DFT results

| Compound | Space group | System | Functional | Remark | V/N [Å3/atom] | expt. |
|---|---|---|---|---|---|---|
| In3Sc2Sr | #123 | - | r2SCAN | - | 25.6 | - |
| GeS2 | #92 | - | r2SCAN50+SOC | - | 23.3 | GeS2 (I-42d): volume = 22.88 Å³/atom (diffraction) |
| FeZr2Ge | #11 | - | PBEsol | - | 17.3 | - |
| A15 PtTi3 | - | at 3 GPa | SevenNet-0 (machine-learned potential) | - | 15.8 | PtTi3 (Pm-3n) at ambient pressure: volume = 15.91 Å³/atom (diffraction) |
| AgAuI2 | P63/mmc | - | r2SCAN | - | 36.3 | - |
| Sn7S5Se2 | #166 | - | PBEsol | - | 24.4 | - |
| CoHf2N | #63 | - | HSE06 | - | 13.7 | - |
| AlIn2BAs4 | #38 | - | LDA | - | 22.3 | - |
| TaScC2 | #166 | - | HSE06 | - | 11.6 | - |
| Hf3AuAl3Si2 | P-62m | - | PBEsol | - | 16.7 | - |
| W4V5 | #164 | - | HSE06 | - | 14.2 | - |
| Ni2YbSi2 | #139 | -0.75% biaxial strain in the (100) plane | MACE-MPA-0 (machine-learned potential) | - | 15.0 | - |
| Co5Mg | #189 | - | AM05 | - | 11.2 | - |
| ordered Mg0.25Cd0.25Hg0.5Te | #111 | - | SCAN+rVV10 | - | 33.8 | - |
| cubic TaKO3 | - | - | vdW-DF-C09 | - | 12.7 | volume = 12.69 Å³/atom (298 K, diffraction) |
| Bi3AlSe6 | R3m | - | LDA | - | 25.4 | - |
| RbICl2 | #166 | - | HSE06 | - | 35.3 | - |
| CsRbLi4BiSb | Pmm2 | - | PBEsol+D3 | - | 29.9 | - |
| AlCu2Ag | #123 | - | PET-OMAD-S (machine-learned potential) | - | 13.4 | - |
| wurtzite CdSe | #186 | -0.5% biaxial strain in the (0001) plane | Stillinger-Weber (force field) | - | 27.5 | unstrained CdSe (P63mc): volume = 28.05 Å³/atom (diffraction) |
| LiNbO3-type MgTiO3 | R3c | - | r2SCAN | - | 10.2 | MgTiO3 (R-3): volume = 10.25 Å³/atom (diffraction) |
| NiAuO2 | #166 | - | r2SCAN+rVV10 | - | 11.3 | - |
| CuCa2O3 | #71 | +0.5% uniaxial strain along [001] | PET-MAD-S 1.6 (machine-learned potential) | - | 12.4 | unstrained CuCa2O3 (Immm): volume = 12.56 Å³/atom (diffraction) |
| ordered Ba0.25Ca0.75Ge2 | #155 | -3% uniaxial strain along [0001] | r2SCAN | - | 24.3 | - |
| PoGa2S4 | #87 | - | r2SCAN+D3(BJ) | - | 23.8 | - |
| Hf2Ge | #140 | -1% uniaxial strain along [110] | PBEsol | - | 18.7 | - |
| 1T-PdSe2 | P-3m1 | -1% uniaxial strain along [0001] | LDA | - | 18.6 | unstrained PdSe2 (Pbca): volume = 21.20 Å³/atom (diffraction) |
| ordered Mg0.5Zn0.5O | #59 | - | r2SCAN | - | 9.5 | - |
| Ti3HfCN2 | #44 | - | PBEsol | - | 11.6 | - |
| Lu4CNO2 | #139 | - | PBEsol | - | 13.0 | - |
| Ga2CS | P-4m2 | - | PBEsol | doubtful: two programs disagree under PBEsol | 15.6 | - |
| BeMg3SeTe3 | #25 | - | PET-OMAD-S (machine-learned potential) | - | 28.5 | - |